Calculated properties

compound  symmetry  case  measured  functional  remark  result
Pt3TeS2Se3  Cm  -  -  rVV10  -  bulk modulus 50 GPa
tetragonal SrMgAg  P4/nmm  at the lattice parameters of SrMgZn  -  HISS  -  calculated electronic band gap 0.00 eV
trigonal AlB₃P₂As₂  P3m1  -  -  PET-OMat-S (machine-learned potential)  -  ΔH_f -0.09 eV atom⁻¹
tetragonal ordered Cs₀.₂₅K₀.₂₅Rb₀.₅MgBi  I4mm  -  -  vdW-DF2  -  mean atomic volume 38.8 Å³/atom
hexagonal Mg₃Rh₂PdIn₃  P6̄2m  -  -  mBEEF  -  mean atomic volume 17.4 Å³/atom
trigonal WV₅N₃  P3m1  -  -  PBEsol  -  ΔH_f -0.85 eV atom⁻¹
zinc blende indium nitride  -  ε_biax = +1.2% in the (001) plane  unstrained InN (P63mc): volume = 15.39 Å³/atom (diffraction)  LDA  -  mean atomic volume 15.1 Å³/atom
tetragonal germanium disulfide  I4̄2d  ε_biax = -1.2% in the (110) plane  -  r²SCAN  without LO-TO splitting  highest Γ-point phonon frequency 408 cm^-1
monoclinic Co₂NiAl₃  C2/m  -  -  r²SCAN  without LO-TO splitting  highest Γ-point phonon frequency 416 cm^-1
triclinic MgZn₂SSeTe  P1  -  -  r²SCAN  -  density ρ 4.423 g cm⁻³; mean NN distance 2.437 Å; a 7.086 Å; lattice constant b 7.099 Å; lattice parameter c 7.156 Å; average nearest-neighbor distance around Zn (CN = 4) 2.488 Å
monoclinic ordered PtTe₀.₂₅S₀.₇₅  Pm  -  -  r²SCAN+rVV10  -  mean atomic volume 20.3 Å³/atom
monoclinic Hf₂TiSe₄Te₂  C2/m  -  -  rVV10  -  bulk modulus 31 GPa